Simulation summary

FeS [#187], at 12 GPa by LDA (remark: not the ground state) -> electronic DOS in a window of about ±0.2 eV centered on the Fermi energy 1.300 states/eV per atom, ⟨vF⟩ 2.276 10⁵ m/s, spin polarization P close to the Fermi level -36.26 %, largest local spin magnetic moment μ_spin 0.488 μ_B [measured: FeS (hexagonal) at ambient pressure: ordered moment = 4 μB (for Fe, neutron diffraction)]
NbHfZnC [#10] by r²SCAN -> crystal density 9.527 g/cm^3, mean nearest-neighbour distance 2.368 Å, a 5.527 Å, length of lattice vector b 3.196 Å, unit cell dimension c 7.126 Å, β (conventional cell) 105.0 degrees
Cd4SSe2Te [P4/mmm], at 1.5 GPa by r²SCAN -> change in cell volume -2.162 %
VTe₃ [#63], at 0.5 GPa by PBEsol+DMFT -> highest long-lived on-site d-electron moment in the paramagnetic (PM) phase 0.293 μ_B, largest instantaneous d-shell magnetic moment 1.940 μ_B, mass enhancement factor 1.210
Mg3Zn4Se7 [R3m] by PBEsol -> Debye characteristic temperature from elastic data 251.3 K
ordered NbMo₀.₅W₀.₅O₅ [#115] by PET-OMAD-S (machine-learned potential) -> cell volume per atom 14.1 Å³ per atom
Hg₂Pb₃Se₂Te₃ [#71] by OFR2 (remark: doubtful: it includes the strain energy of another functional's geometry) -> enthalpy of formation -0.30 eV per atom
Mo₅W₄Al [#123] by EAM (force field) -> Hill-averaged shear modulus GH 113.2 GPa, Hill-averaged Young's modulus 293.5 GPa, elastic stiffness coefficient c11 415.0 GPa, elastic stiffness coefficient c12 164.9 GPa, elastic stiffness coefficient c13 160.1 GPa, elastic stiffness coefficient c33 368.1 GPa
Pb4H6Cl10Si4 [P-1], at 3 GPa by HSE06+D3 -> cell volume per atom 21.2 Å³ per atom
Hf2CoGe [P21/m] by SevenNet-0 (machine-learned potential) (remark: doubtful: it relaxed to a cell whose proportions differ from the given one's by over 8%) -> cell volume per atom 17.5 Å³ per atom
Al₂Fe₃ [#43], -2.4% biaxial strain in the (010) plane by r²SCAN -> magnetic moment per atom 1.36 μ_B/atom
RhGe₂ [#225] by PET-OMat-S (machine-learned potential) -> cell volume per atom 17.6 Å³ per atom
cubic ZrO₂ by r²SCAN (remark: doubtful: it includes the strain energy of another functional's geometry) -> enthalpy of formation -3.71 eV per atom [measured: ZrO2 (P21/c): formation enthalpy = -1101 kJ/mol (at 298.15 K)]
Sn₂CoCa [#129], at 6 GPa by PBEsol+SOC -> electronic DOS in a window of about ±0.2 eV centered on the Fermi energy 0.739 states/eV per atom
RbTlIn2Cl4 [P2/m] by HSE06 (remark: doubtful) -> directionally averaged hole effective mass (harmonic mean) 0.388 m_e
C4H9NO2Se [P-1], +1% uniaxial strain along [010], other dimensions held by DD-r²SCANH -> calculated electronic band gap 6.80 eV
wurtzite InSb, +1.2% uniaxial strain along [0001] by HSE06 -> calculated electronic band gap 0.26 eV [measured: unstrained InSb (zincblende, F-43m): band gap = 0.17 eV (300 K)]
Pb₂AgAs₃ [#9] by PET-OMat-S (machine-learned potential) -> cell volume per atom 30.9 Å³ per atom
Eu₂H₃Cl [#164], +2.4% biaxial strain in the (0001) plane, other dimensions held by HISS -> largest local spin magnetic moment μ_spin 6.836 μ_B, E(ε) − E(0) 6.584 meV atom⁻¹, avg. in-plane stress (+ = tension) 2.547 GPa
cubic perovskite MgCsF₃, started as Pm-3m by PBEsol -> cell volume per atom 14.6 Å³ per atom
D022 Al₃Nb by r²SCAN -> a 3.830 Å, unit cell dimension c 8.569 Å, crystal density 4.593 g/cm^3, mean nearest-neighbour distance 2.708 Å [measured: a = 3.844, c = 8.605 Å (D022); Al3Nb (DO22, I4/mmm): density = 4.5 g/cm³ (approximate)]
GaMoNb₄ [#124], on the lattice of Hf4MoGa by OFR2 -> electronic DOS in a window of about ±0.4 eV centered on the Fermi energy 1.180 states/eV per atom
rock-salt RbF by PBE0 -> calculated minimum direct band gap 8.642 eV [measured: band gap = 10.3 eV (NaCl structure)]
RhPd₃La₄ [#8], Cc order by PET-MAD-S 1.6 (machine-learned potential) -> Hill-averaged shear modulus GH 13.95 GPa, Hill-averaged Young's modulus 38.74 GPa, highest Γ-point phonon frequency of the simulation cell 133.8 cm^-1, total-energy difference E − E(ordered Cm) -6.812 meV atom⁻¹, polycrystalline Poisson's ratio ν (Hill average) 0.389, longitudinal wave speed cL in a polycrystal 3.046 km/s
C₄H₁₂F₄O₂Se₂Sn₂ [#2], -1.2% uniaxial strain along [100] by rVV10 -> electron band mass 1.25 m_e
CdFe₃ [#223] by v2-sregTM -> magnetic moment per atom 1.93 μ_B/atom
Nb₅Te₄ [#87], +1.12% shear strain between [001] and [100] by SevenNet-l3i5 (machine-learned potential) -> E(ε) − E(0) 0.402 meV atom⁻¹, τ_shear 0.516 GPa
monoclinic Cr₅Te₈ [#12] by PBEsol -> enthalpy of formation -0.14 eV per atom
Pt₂YGe₂ [#129], at 12 GPa by CHGNet 0.3.0 (machine-learned potential) (remark: without LO-TO splitting) -> highest phonon wavenumber at q = 0 (without LO–TO splitting) 245 cm^-1
ordered Mg₀.₂Zn₀.₈S₀.₆Se₀.₄ [#119] by PET-MAD-S 1.6 (machine-learned potential) -> Hill-averaged shear modulus GH 28.25 GPa, Hill-averaged Young's modulus 74.13 GPa, elastic stiffness coefficient c11 113.2 GPa, elastic stiffness coefficient c12 29.18 GPa, elastic stiffness coefficient c13 53.93 GPa, elastic stiffness coefficient c33 90.89 GPa
AuScHg [#189] by PET-OMat-S (machine-learned potential) -> cell volume per atom 20.6 Å³ per atom
Al₅Co₄Mo [#123], -3% biaxial strain in the (100) plane by r²SCAN -> cell volume per atom 11.7 Å³ per atom